Simulation summary

compound & space group & system & lab value & theory & remark & result \\
\hline
RuNiCl6 & - & sheet, +0.5% biaxial strain in its plane & - & RPBE & - & calculated band gap E$_g$ 0.42 eV \\
ordered Ba$_{0.5}$Ca$_{0.5}$MnO$_3$ & P-6m2 & - & - & MACE-MPA-0 (machine-learned potential) & not the ground state & lowest ω$_{opt}$(Γ) (< 0 if imaginary) -169.9 1/cm \\
LaBi2FeO6 & R3 & - & - & rSCAN & - & highest spin moment of any atom 4.075 μ_B \\
In3GaAs4 & P-43m & on the lattice of In3GaSb4 & - & PBE & doubtful; without LO-TO splitting & top zone-centre optical mode 146 1/cm \\
Sn$_3$Cu$_2$Ag$_{10}$Sb & Pm & - & - & r²SCAN & - & formation energy 0.06 eV atom⁻¹ \\
NiMo$_3$ & Pm-3m & - & - & PBEsol & - & B$_0$ 263 GPa \\
Ti$_4$Nb$_5$HfSi$_6$ & Amm2 & - & - & SevenNet-l3i5 (machine-learned potential) & - & B$_0$ 166 GPa \\
Si3C & R3m & -2% uniaxial strain along [0001] & - & Tersoff (force field) & - & lowest ω$_{opt}$(Γ) (< 0 if imaginary) 229.2 1/cm \\
Ti$_2$HfN$_2$O & I4mm & - & - & MACE-MPA-0 (machine-learned potential) & - & formation energy -2.03 eV atom⁻¹ \\
Pt$_5$MnMg$_2$B$_2$ & P4/mbm & - & - & PBE & - & average volume per atom 13.9 Å³ per atom \\
Fe2CuNi & R-3m & - & - & PBEsol & - & average volume per atom 11.0 Å³ per atom \\
LaYTi2O6 & P-3m1 & - & - & LDA & - & crystal density 5.404 g/cm^3; average nearest-neighbor distance 2.015 Å; a-axis length 3.582 Å; c lattice constant 11.60 Å; mean distance d$_{avg}$ of the 2 nearest atoms from the Ti site 1.909 Å \\
SnSiC2 & R3m & +2.4% biaxial strain in the (0001) plane & - & PBEsol+D3 & - & calculated band gap E$_g$ 1.01 eV \\
BaPbO2 & P4/mmm & - & - & PBE & - & reciprocal of the direction-averaged inverse hole effective mass 0.209 m_e; arithmetic mean of the Voigt and Reuss shear moduli 38.51 GPa; E$_{Hill}$ 99.04 GPa; elastic stiffness c11 123.7 GPa; elastic stiffness c12 56.97 GPa \\
β-Pd$_3$Mg & Pm-3m & - & - & LDA (VWN)+SOC & - & calculated band gap E$_g$ 0.00 eV \\
Ge$_3$C$_2$ & Cm & +0.75% equibiaxial strain in (001) & - & PBE & - & average volume per atom 14.3 Å³ per atom \\
NbP & I41md & - & - & PET-OMAD-S (machine-learned potential) & - & formation energy -1.10 eV atom⁻¹ \\
spinel CoFe2O4 & Fd-3m & - & - & PBE & - & density of electronic states g(E) within roughly 0.4 eV on either side of the Fermi level 0.825 states/eV per atom; spin polarization around the Fermi energy -13.46 %; highest spin moment of any atom 3.419 μ_B \\
Pt$_3$LaB & P6/mmm & +1.6% biaxial (0001) strain at constant perpendicular cell length & - & MACE-MPA-0 (machine-learned potential) & - & strain energy 9.782 meV/atom; mean in-plane normal stress in the tension-positive convention 5.394 GPa \\
ordered In$_{0.8}$Al$_{0.2}$Sb$_{0.8}$As$_{0.2}$ & Imm2 & - & - & rev-vdW-DF2 & - & average volume per atom 33.9 Å³ per atom \\
1T-TaSe$_2$ & - & - & TaSe2 (P63/mmc): volume = 21.67 Å³/atom (diffraction) & optB88-vdW & - & average volume per atom 22.8 Å³ per atom \\
TaBiSn$_2$O$_6$ & Pmm2 & - & - & r²SCAN+rVV10 & - & average volume per atom 16.0 Å³ per atom \\
ordered Sn$_{0.2}$Si$_{0.3}$Ge$_{0.5}$ & R3m & - & - & PET-OMAD-S (machine-learned potential) & - & formation energy 0.07 eV atom⁻¹ \\
AlGaO$_3$ & R3c & +0.5% equibiaxial strain in (0001) & - & LDA & - & average volume per atom 9.0 Å³ per atom \\